Calculated properties

## monoclinic magnesium acetylide in C2/c
r2SCAN results
net magnetic moment μ: 0.00 μ_B/atom

## HoScS3 in R32
PBEsol results
V/N: 22.4 Å³/atom

## hexagonal Hf9Ta3Re2 in P63/mmc
PBEsol results
net magnetic moment μ: 0.00 μ_B/atom

## β-Zr2N2S
PBE results
shear modulus G: 71 GPa
Young's modulus E: 186 GPa

## cubic B4AsP3 in P-43m
r2SCAN results
V/N: 12.2 Å³/atom

## tetragonal potassium hexachloromolybdate(IV) in I4/mmm
r²SCAN+U+rVV10 results
calculated density: 2.75 g/cm³
formation energy with respect to competing phases: -39 meV/atom

## KAu(CN)2 in R-3m
r2SCAN results
ΔEf: -0.09 eV/atom

## cubic potassium hexachlororhenate
r2SCAN results
V/N: 26.7 Å³/atom
experiment: volume 26.64 Å³/atom (diffraction)